Calculated properties

Task: estimate the r²SCAN result for a neutral aluminum antisite on the titanium site in TiPt2Al (P4/mmm, tetragonal) (under -1% of biaxial strain in the (001) plane, 48-atom cell, from the pure elements).
Answer: E_f 0.54 eV

Q: What does LDA give for a neutral Te interstitial in Y8GeP3Te4 (R-3m) (32-atom cell, from the pure elements) (remark: doubtful: it includes the strain energy of another functional's geometry)?
A: The E_f is 1.74 eV.

Task: estimate the PBEsol result for RhCo6Pt (P4/mmm, tetragonal).
Answer: a-axis lattice constant 3.595 Å and length of lattice vector c 7.155 Å

Task: estimate the MS1 result for a MoCo2(10-10) slab (P6_3/mmc, hexagonal) (8.0 Å film).
Answer: magnetic moment per atom 0.94 Bohr magnetons per atom

Q: What does r²SCAN give for a MgPt2Al(100) slab (I4/mmm, tetragonal) (10.2 Å film)?
A: The surface energy σ is 1.53 J m-2.

Task: estimate the SG4 result for antimony incorporated on the tin sublattice in SnGe6Si (Pm, monoclinic) (1 in 4).
Answer: computed occupied-unoccupied gap 0.000 eV

Measurements on SrI2 (Pbca) find a volume of 41.18 Å³/atom (diffraction).
Q: What does rVV10 give for SrI2 (R-3m, rhombohedral)?
A: The cell volume per atom is 45.0 Å³/atom.

Q: What does SevenNet-l3i5 (machine-learned potential) give for copper incorporated on the zinc sublattice in ZnSn2 (Fm-3m, cubic) (1 in 8)?
A: The substitution energy is -0.18 eV.

Task: estimate the PBEsol result for an Y2V2O7(110) slab (C2/m, monoclinic) (16.0 Å film).
Answer: magnetic moment per atom 0.18 Bohr magnetons per atom

Q: What does PBEsol give for ThPd2Ge2 (I4/mmm)?
A: The cell volume per atom is 18.5 Å³/atom.

Task: estimate the PET-MAD-S 1.6 (machine-learned potential) result for Ga2AlP2Sb (Imm2, orthorhombic).
Answer: cell volume per atom 22.9 Å³/atom

Task: estimate the SCAN+rVV10 result for iron incorporated on the ruthenium sublattice (site 1 of 2) in Ru2RhCo5 (P3m1, trigonal) (25% Fe).
Answer: electronic DOS in a window of about ±0.4 eV centered on the Fermi energy 0.965 states/eV per atom, spin polarization P close to the Fermi level -29.77 %, net magnetic moment of the simulation cell (spin only) 21.75 μB and largest local magnetic moment (spin contribution) 2.888 μB

Q: What does r²SCAN give for phosphorus incorporated on the nitrogen sublattice in RuCd2C6N6 (P-31m, trigonal) (1 in 18) (remark: doubtful: the cell isn't fully relaxed)?
A: The substitution energy is 2.64 eV.

Q: What does HSE06 give for arsenic incorporated on the sulfur sublattice in Cu2CdGeS2Te2 (Fmm2, orthorhombic) (1 in 8)?
A: The computed largest spacing between adjacent energy levels near the Fermi level is 0.715 eV and the computed occupied-unoccupied gap is 0.000 eV.

Task: estimate the DD-r2SCANH result for B substituting for Ga (site 2 of 2) in GaAl2P3 (P3m1) (1 in 8).
Answer: computed largest spacing between adjacent energy levels near the Fermi level 2.207 eV and computed occupied-unoccupied gap 2.207 eV

Task: estimate the r²SCAN result for C substituting for P in Ca2Cu4Si3P (P4mm) (1 in 4).
Answer: electronic DOS in a window of about ±0.4 eV centered on the Fermi energy 0.260 states/eV per atom